Simulation summary

Formula  Symmetry  expt.  Functional  Frequency of the most intense Raman mode above 50 cm⁻¹ [cm⁻¹]  Raman efficiency of the most intense line above 50 cm⁻¹ [10⁻⁹ per cm and steradian]  Raman efficiency summed over all non-longitudinal modes above 50 cm⁻¹ [10⁻⁹ per cm and steradian]  Integrated intensity of the strongest Raman mode normalized to the total spectral area [%]  Maximum zone-center phonon frequency without the nonanalytic correction [cm⁻¹]
CaZnF4  I41/a  highest zone-centre phonon = 474 cm⁻¹ (scheelite, single crystal, 300 K, Raman scattering)  r2SCAN  478  11.5  43.2  27  478